orthorhombic perovskite SmScO3 by AM05 -> polycrystalline shear modulus G 85.3 GPa, isotropic modulus of elasticity E 219 GPa, ν (polycrystalline) 0.286, c11 305 GPa, c12 117 GPa, c13 129 GPa
chalcopyrite ZnSiP2 (I-42d) by r2SCAN+D4 -> polycrystalline shear modulus G 60.5 GPa, isotropic modulus of elasticity E 150 GPa, ν (polycrystalline) 0.240, c11 152 GPa, c12 64.9 GPa, c13 70.4 GPa
corundum-type Ti2O3 (R-3c) by rev-vdW-DF2 -> polycrystalline shear modulus G 88.7 GPa, isotropic modulus of elasticity E 235 GPa, ν (polycrystalline) 0.325, c11 344 GPa, c12 168 GPa, c13 169 GPa; vs expt.: shear modulus 94.5 GPa, Poisson's ratio 0.303 (α-Al2O3 type, 300 K, Hill average of single-crystal constants, ultrasonic pulse)
Ta4AlC3 MAX phase by SCAN -> polycrystalline shear modulus G 158 GPa, isotropic modulus of elasticity E 392 GPa, ν (polycrystalline) 0.240, c11 467 GPa, c12 162 GPa, c13 156 GPa; vs expt.: shear modulus 132 GPa (β, 413 MAX phase), Young's modulus 324 GPa, Poisson's ratio 0.23 (β)